Calculated properties

Crystal, Symmetry, Case, Functional, Average volume per atom [Å^3/atom], measured
tetragonal CaLiGa3, I-4m2, -1.5% uniaxial strain along [100], PBEsol, 18.9, -
trigonal KMnVF6, P312, -1% biaxial strain in the (0001) plane, CHGNet 0.3.0 (machine-learned potential), 16.8, -
rhombohedral BaIrF6, R-3m, -, SevenNet-0 (machine-learned potential), 15.6, "BaIrF6 (R-3): volume 14.38 Å³/atom (293 K, diffraction)"
PtSSe, P3m1, -0.5% uniaxial strain along [11-20], rev-vdW-DF2, 19.3, -